Simulation summary

compound & space group & system & method & remark & result & measured \\
\hline
monoclinic Zn5Mg3O8 & Pm, no. 6 & Pm order with 42% unlike pairs & optB88-vdW & - & formation energy -2.21 eV/atom & - \\
monoclinic Ni5NbO8 & C2/m, no. 12 & - & PBE+U & - & volume 11.1 Å³/atom & - \\
monoclinic PtTaS4 & P2/m, no. 10 & at 0.5 GPa & r2SCAN+D3(BJ) & - & longest distance from Pt to its first shell of neighbours 2.421 Å; change in volume -1.383 % & - \\
GeBi4Te7 & P-3m1 & +3% biaxial strain in the (0001) plane & LDA & - & computed band gap 0.22 eV & unstrained GeBi4Te7 (P-3m1): band gap = 0.21 eV (powder, temperature dependence of resistivity in the intrinsic region) \\
hexagonal LaH2F & P6/mmm, no. 191 & -0.8% uniaxial strain along [11-20] & HSE06@PBE & - & computed smallest direct gap 3.272 eV & - \\
tetragonal HgCdS2 & P-4m2, no. 115 & - & PBEsol & - & computed smallest direct gap 0.189 eV & - \\
InB2N3 & - & 2D sheet, +3% uniaxial strain in its plane, at right angles to a shortest lattice vector & LAK & - & electron affinity 1.86 eV & - \\
InAl3P2As2 & Pm & +2.4% biaxial strain in the (001) plane & SevenNet-0 (machine-learned potential) & - & volume 24.1 Å³/atom & - \\
monoclinic Sn2InCuAg4 & Pm, no. 6 & -2% biaxial strain in the (010) plane & r2SCAN & doubtful & energy relative to the unstrained cell 4.496 meV/atom & - \\
willemite-II trisilicon tetranitride & I-43d, no. 220 & - & PBEsol & - & computed band gap 3.95 eV & Si3N4 (amorphous): band gap = 5.0 eV (stoichiometric) \\
Na2HfMoO6 & R3 & +1% uniaxial strain along [1-100] & PBEsol & - & lattice constant a 5.541 Å; lattice constant c 13.58 Å; density 5.779 g/cm³; mean distance to the nearest neighbour 2.021 Å; shortest distance from Na to its first shell of neighbours 2.401 Å; longest distance from Na to its first shell of neighbours 2.427 Å & - \\
orthorhombic Sn3HfO8 & Pmmm, no. 47 & +2.25% shear strain between [100] and [001] & PBE & doubtful: the differences between the cells may be largely numerical noise or rounding & hole mass (harmonic mean over directions) 1.605 m_e & - \\
trigonal Zn6SeS2Te3 & P31m, no. 157 & +0.8% biaxial strain in the (0001) plane & PBEsol & - & lowest optical phonon at the zone centre (negative if imaginary) 47.22 cm⁻¹ & - \\
WCoGe & P-62m & - & PBEsol & - & density of states within about 0.2 eV of the Fermi level 1.096 states/eV per atom; spin polarisation near the Fermi level -21.08 %; largest spin moment on one atom 0.620 μB & - \\
orthorhombic Ni7Fe3Mn2 & Fmmm, no. 69 & +0.5% biaxial strain in the (001) plane & MEAM (force field) & - & energy relative to the unstrained cell 0.571 meV/atom; mean in-plane stress, positive in tension 1.603 GPa & - \\
CdF2 & - & sheet & PBEsol & - & computed band gap 3.80 eV & - \\
monoclinic NiLaKO3 & C2/m, no. 12 & - & PBE+U & - & lattice constant a 13.41 Å; lattice constant b 3.934 Å; lattice constant c 7.499 Å; β of the conventional cell 105.6 ° & - \\
rock salt nickel monoxide & - & +1.5% biaxial strain in the (001) plane, other dimensions held & LDA & not the ground state & density of states within about 0.2 eV of the Fermi level 0.915 states/eV per atom; mean Fermi velocity 4.092 10⁵ m/s; spin polarisation near the Fermi level -10.73 %; largest spin moment on one atom 0.399 μB & unstrained NiO (Fm-3m): ordered moment = 1.9 μB (for Ni) \\
cubic Co4WTi & F-43m, no. 216 & +2.25% biaxial strain in the (111) plane & MACE-MPA-0 (machine-learned potential) & - & energy relative to the unstrained cell 12.26 meV/atom; mean in-plane stress, positive in tension 6.860 GPa & - \\
monoclinic Mg2GeSnO6 & Cc, no. 9 & - & r2SCAN & - & electron effective mass 0.39 m_e & - \\
HfGeO4 & Pnc2 & - & PBE0@PBE & - & computed smallest direct gap 5.489 eV & - \\
HfZr3Se8 & C222 & - & PBE & - & formation energy -1.21 eV/atom & - \\
monoclinic Ge2Bi2SeTe4 & Cm, no. 8 & +3% biaxial strain in the (001) plane & rev-vdW-DF2 & doubtful: the gap is so narrow that the bands may be crossed or inverted & computed smallest direct gap 0.238 eV & - \\
rock-salt VC & Fm-3m & -1.6% biaxial strain in the (001) plane & PBE & - & volume 8.8 Å³/atom & unstrained VC (Fm-3m): volume = 9.14 Å³/atom (diffraction) \\